Computed values

PET-OMat-S+D3(BJ) (machine-learned potential) gives a neutral missing Te atom in zinc telluride (ZnTe) (R-3m) (28-atom cell, Te-rich) a formation enthalpy of 2.23 eV. DFT-PBEsol predicts that Ti substituting for Al in MgAl2O4 spinel (Fd-3m) (1 in 16) has an energy of substitution of 1.35 eV. DFT-r2SCAN predicts that the (110) surface of NiAu5In4 (C2/m) (11.8 Å film) has an average distance from each atom to its closest neighbor of 2.677 angstrom, an extent of the slab's atomic coordinates along the surface normal of 10.60 angstrom and a shortest interatomic distance d_min of 2.607 angstrom. DFT-r2SCAN gives a neutral K interstitial in rubidium potassium yttrium fluoride (Rb2KYF6) (P21/c) (40-atom cell, from the pure elements) (remark: doubtful: it includes the strain energy of another functional's geometry) a formation enthalpy of 2.16 eV. DFT-r2SCAN predicts that Sn4GeSi7 (Cm) has a lattice parameter a of 18.01 angstrom, a b-axis lattice constant of 4.103 angstrom and a c-axis length of 8.270 angstrom. vdW-DF-cx gives the (11-20) facet of intermetallic SrIr2CuGa4 (R-3m) (8.5 Å film) a workfunction of 3.86 eV. DFT-HSE06 predicts that Li substituting for vanadium in tetragonal lanthanum vanadate (I41/amd) (1 in 6) (remark: doubtful) has a calculated widest DOS gap near the Fermi level EF of 2.338 eV. As measured, undoped LaVO4 (monoclinic monazite, P21/c) has a band gap of 3.5 eV (powder). mBEEF predicts that a neutral Sc-on-Zn antisite defect in intermetallic Sc2Zn2Sn (P4/mbm) (30-atom cell, from the pure elements) (remark: doubtful: it includes the strain energy of another functional's geometry) has a formation enthalpy of 1.79 eV.